r2SCAN+rVV10 predicts that YAl2Si2 (space group P-3m1) has a volume of 19.9 Å³/atom. In experiments on it, the volume is 20.06 Å³/atom (diffraction). DFT-r2SCAN gives niobium(III) nitride (NbN) (space group R-3m) a computed band gap of 0.00 eV. Experiment gives NbN (δ, cubic, Fm-3m) a band gap of 0 eV (a metal, no gap).